HSE06 hybrid DFT run on MgZn₂O₃ [Cm], neutral Zn_Mg defect (site 2 of 2), 36-atom supercell finished: calculated largest gap near EF = 3.019 eV, calculated electronic gap between occupied and empty levels = 3.019 eV [experiment: MgZn2O3 (alloy, P63mc): band gap 3.99 eV (film, optical transmission)]